Computed values

When monoclinic CsBeBrCl$_2$ (space group Cc, #9) (+2.4% [100] uniaxial strain, lateral dimensions fixed) is calculated with HSE06 hybrid DFT, the calculated band gap is 6.33 eV.
When hexagonal lanthanum fluoride sulfide (LaSF) (space group P6$_3$/mmc, #194) is calculated with r2SCAN+D4, the calculated band gap is 2.34 eV. Measurements on LaSF (P4/nmm) find a band gap of 2.8 eV (optical absorption edge).
When tetragonal LaLuNb$_2$S$_8$ (space group I$\bar{4}$, #82) is calculated with r2SCAN meta-GGA, the calculated band gap is 1.23 eV.
We ran GW (G0W0@r2SCAN) on GaAl2N3 (space group Immm) (-1.5% biaxial strain in the (010) plane) and found that its calculated band gap is 4.44 eV. In experiments on GaAl2N3 (alloy, P63mc), the band gap is 4.87 eV (film, optical transmittance and reflectance).
When CaNb2O6 (space group C2/m) is calculated with DD-RSH-CAM, the calculated band gap is 6.64 eV.
We ran GW (G0W0@HSE06) on orthorhombic ZnHgSe$_2$ (space group Cmmm, #65) and found that its calculated band gap is 1.21 eV.
We ran TASK on monoclinic Ag$_2$In$_2$SeS$_3$ (space group C2, #5) (+1% equibiaxial strain in (001)) and found that its calculated band gap is 1.47 eV.
When CaMgAgAlS4 (space group I-4) is calculated with TPSSh, the calculated band gap is 3.08 eV.
We ran PBEsol+D3 on monoclinic ZnTeO$_4$ (space group P2/c, #13) (under 12 GPa) and found that its calculated band gap is 1.22 eV.
When Sc4HfTiIn6 (space group I4/mmm) (+0.75% biaxial strain in the (001) plane) is calculated with HSE06 hybrid DFT, the calculated band gap is 0.00 eV.
We ran DD-RSH-CAM on tetragonal HfTa$_2$WO$_{10}$ (space group P4mm, #99) ([110]–[001] shear strain: +5.4%) and found that its calculated band gap is 4.56 eV.
We ran DFT (PBEsol) on rhombohedral NiAlH$_6$ (space group R$\bar{3}$, #148) and found that its calculated band gap is 0.00 eV.
When β-lutetium pyrosilicate is calculated with r2SCAN+D3(BJ)-ATM, the calculated band gap is 5.33 eV. Experimentally, it has an optical gap of 7.15 eV (10 K, exciton peak in synchrotron VUV luminescence excitation).
We ran DSH on orthorhombic InHBr (space group Immm, #71) and found that its calculated band gap is 2.50 eV.
We ran DFT (PBEsol) on rock-salt aluminium phosphide and found that its calculated band gap is 0.00 eV. When AlP (zincblende, F-43m) is measured, the band gap is 2.41 eV (300 K, indirect).
When rhombohedral InGeTe$_3$ (space group R$\bar{3}$, #148) is calculated with HSE06+D3(BJ), the calculated band gap is 0.96 eV.
When perovskite potassium trifluorozincate is calculated with PBE0, the calculated band gap is 6.98 eV.
When Ta2Se (space group P4/nmm) is calculated with HSE12+SOC, the calculated band gap is 0.00 eV. In experiments on it, the band gap is 0 eV (a metal, no gap).
We ran DD-PBE0 on CuScS2 (space group I-42d) (+2.25% shear strain between [001] and [110]) and found that its calculated band gap is 2.02 eV. When unstrained CuScS2 (P3m1) is measured, the band gap is 2.05 eV (powder, diffuse reflection spectroscopy).
We ran rVV10 on TiPt2S5Se (space group P3m1) (remark: doubtful: the gap is so narrow that the bands may be crossed or inverted) and found that its calculated band gap is 0.07 eV.
When tetragonal W$_2$CuAl$_5$ (space group P4/mmm, #123) is calculated with HSE06 hybrid DFT, the calculated band gap is 0.00 eV.
We ran DD-RSH-CAM on trigonal BaV$_2$PdO$_8$ (space group P$\bar{3}$, #147) (+2% equibiaxial strain in (11$\bar{2}$0), other strain components zero) and found that its calculated band gap is 4.46 eV.
We ran HSE06 hybrid DFT on Sc2RuMg (space group P4/mmm) (at 1.5 GPa) and found that its calculated band gap is 0.00 eV.
When 2H-silicon ([1$\bar{1}$00]–[0001] shear strain: +3%) is calculated with r2SCANh, the calculated band gap is 0.99 eV. Experimentally, unstrained Si (4-layer polytype, P63/mmc) has a band gap of 1.2 eV (optical transmission).
We ran DFT-LDA on orthorhombic Ga$_2$Al$_2$N$_3$As (space group Cmm2, #35) and found that its calculated band gap is 0.00 eV.
We ran r2SCAN0 on Al3PSb2 (space group P3m1) (at 4.5 GPa) and found that its calculated band gap is 1.92 eV.
When ZnV2O6 (space group Amm2) (-1% biaxial strain in the (001) plane) is calculated with LDA+U, the calculated band gap is 2.01 eV. Measurements on unstrained ZnV2O6 (C2/m) find a band gap of 2.09 eV (powder, diffuse reflectance).
When zinc-blende ZnS ([110]–[001] shear strain: +3%) is calculated with TPSSh, the calculated band gap is 2.98 eV. In the lab, unstrained ZnS (sphalerite, F-43m) shows a band gap of 3.6 eV.
When orthorhombic CsPbBr3 (space group Pnma) (+1.6% uniaxial strain along [010]) is calculated with DD-r2SCANH, the calculated band gap is 4.69 eV.
We ran HSE06 hybrid DFT on rhombohedral KNa$_2$BiBr$_6$ (space group R3, #146) (+0.8% equibiaxial strain in (0001)) and found that its calculated band gap is 4.50 eV.
When monoclinic KBrF$_2$ (space group C2/m, #12) is calculated with HSE06 hybrid DFT, the calculated band gap is 4.40 eV.
We ran LDA (VWN) on monoclinic SnSeS$_4$ (space group P2/m, #10) and found that its calculated band gap is 0.87 eV.